Computed values

ScZrAs<sub>2</sub> (I4<sub>1</sub>/amd, No. 141) / r2SCAN meta-GGA / B<sub>0</sub>: 110 GPa
Ra<sub>3</sub>Bi<sub>2</sub>O<sub>8</sub> (01-15) (R-3m, No. 166) / r2SCAN meta-GGA / ionisation energy: 6.0 eV
Zn<sub>2</sub>SbI (I-42d, No. 122) / HSE06 hybrid DFT / calculated minimum direct energy gap: 2.11 eV / calculated E<sub>g</sub>^SOC: 1.85 eV
ErUN<sub>2</sub> (P4/mmm, No. 123) / r2SCAN meta-GGA (remark: 4f moments left out) / magnetic moment: 0.0 μ_B/atom
Ca<sub>4</sub>Nb<sub>2</sub>O<sub>9</sub> (10-3) (P2<sub>1</sub>/c, No. 14) / r2SCAN meta-GGA / ionisation energy: 5.9 eV
Sr<sub>2</sub>CaRh (Cmcm, No. 63) / r2SCAN meta-GGA / magnetic moment: 0.0 μ_B/atom
In<sub>4</sub>GeS<sub>4</sub> (111) (Pa-3, No. 205) / r2SCAN meta-GGA / ionisation energy: 5.7 eV
Li<sub>2</sub>WO<sub>3</sub>(TeO<sub>3</sub>) (P2<sub>1</sub>/c, No. 14) / r2SCAN+rVV10 / atomic volume: 12 Å^3/atom [expt.: volume 12.21 Å³/atom (293 K, diffraction)]
Mg(CH<sub>5</sub>N<sub>3</sub>)<sub>6</sub>(BH<sub>4</sub>)<sub>2</sub> (R-3, No. 148) / r2SCAN+rVV10 / modulus of rigidity (G): 5 GPa / Young's modulus E: 14 GPa
chalcopyrite CuGaTe2 (I-42d) / an optimally tuned hybrid with spin-orbit coupling / calculated E<sub>g</sub>: 1.2 eV [expt.: band gap 1.24 eV (at about 300 K)]
Ca<sub>3</sub>Cu<sub>3</sub>Ga<sub>8</sub> (Immm, No. 71) / r2SCAN+rVV10 / modulus of rigidity (G): 56 GPa / Young's modulus E: 136 GPa
Gd<sub>8</sub>Ga<sub>7</sub>AlO<sub>24</sub> (P-1, No. 2) / HSE06 hybrid DFT / calculated E<sub>g</sub>^SOC: 5.86 eV
YbAu<sub>2</sub>In (111) (Fm-3m, No. 225) / r2SCAN+rVV10 / surface formation energy: 1.2 J m⁻²
CoPt7N16 (R-3) / r2SCAN meta-GGA / E<sub>form</sub>: 0.3 eV per atom
Zr<sub>3</sub>Sb (I-4, No. 82) / r2SCAN meta-GGA / E<sub>form</sub>: -0.6 eV per atom
antiperovskite Mn<sub>3</sub>InN / r2SCAN meta-GGA / atomic volume: 14 Å^3/atom
NbCuGe (P4/nmm, No. 129) / r2SCAN meta-GGA / magnetic moment: 0.0 μ_B/atom
wurtzite-kesterite Ag<sub>2</sub>ZnSiS<sub>4</sub> / r2SCAN meta-GGA / electron density-of-states effective mass: 0.23 m0 / hole density-of-states effective mass: 1.09 m0 / minimum energy separation to the next conduction band for states near the CBM: 1.00 eV / effective electron mass m<sub>n</sub>* in the direction of lowest mass: 0.21 m0 / electron effective mass in the heaviest direction: 0.26 m0 / energy of the lowest opposite-spin conduction state above the conduction band minimum: 0.00 eV
TiNbTc<sub>2</sub> (311) (Fm-3m, No. 225) / r2SCAN meta-GGA / surface formation energy: 3.1 J m⁻²
Mn<sub>4</sub>FeGe (131) (Cmmm, No. 65), slab: large / r2SCAN meta-GGA / meta-GGA (r2SCAN) adsorption energy for *H: -0.84 eV / meta-GGA (r2SCAN) adsorption energy for *N: -1.63 eV / E<sub>ads</sub>(H) − E<sub>ads</sub>(N) (r2SCAN): 0.789 eV
FePd<sub>7</sub> (I4/mmm, No. 139) / r2SCAN meta-GGA / magnetic moment: 0.7 μ_B/atom
AuP<sub>2</sub> (P2<sub>1</sub>/c, No. 14) / r2SCAN meta-GGA / atomic volume: 19 Å^3/atom
Li<sub>2</sub>Cu<sub>3</sub>Zn (01-15) (R-3m, No. 166) / r2SCAN meta-GGA / surface formation energy: 1.2 J m⁻²
HfCuSiAs (P4/nmm, No. 129), compare: mixture / BEEF-vdW against the same mixture relaxed again / BEEF-vdW decomposition energy ΔE<sub>d</sub> (compound minus competing-phase mixture): -13 meV/atom
HfNb<sub>5</sub>C<sub>6</sub> (C2/m, No. 12) / r2SCAN meta-GGA / volumetric mass density: 8.66 g cm⁻³ / energy relative to competing phases: 4 meV/atom / E<sub>coh</sub> per atom: 7.74 eV per atom / N(E<sub>F</sub>): 0.33 per eV per atom
silver pyrotungstate (Ag<sub>2</sub>W<sub>2</sub>O<sub>7</sub>) (P-1, No. 2) / r2SCAN meta-GGA / volumetric mass density: 7.69 g cm⁻³ / energy relative to competing phases: -7 meV/atom / E<sub>coh</sub> per atom: 5.51 eV per atom
InAlSb<sub>2</sub> (I-42d, No. 122) / r2SCAN meta-GGA / formation energy of the most stable exchange antisite pair: 0.10 eV
Bi<sub>4</sub>Al<sub>7</sub>CrO<sub>18</sub> (P2, No. 3) / r2SCAN meta-GGA / E<sub>form</sub>: -2.6 eV per atom
sodium ferrate(IV) (Na<sub>4</sub>FeO<sub>4</sub>) (P-1, No. 2) / r2SCAN+rVV10 / magnetic moment: 0.0 μ_B/atom
NaBeAs (P6<sub>3</sub>/mmc, No. 194) / r2SCAN+rVV10 / calculated E<sub>g</sub>: 1.6 eV
Sr<sub>2</sub>ThO<sub>4</sub> (110) (Pbam, No. 55) / r2SCAN+rVV10 / ionisation energy: 3.6 eV
hashemite (barium chromate(VI)) / r2SCAN+rVV10, with faces that a learned potential relaxed and DFT didn't / formation energy of a 5 nm nanoparticle from MLIP-relaxed slabs (no DFT relaxation): -2.575 eV per atom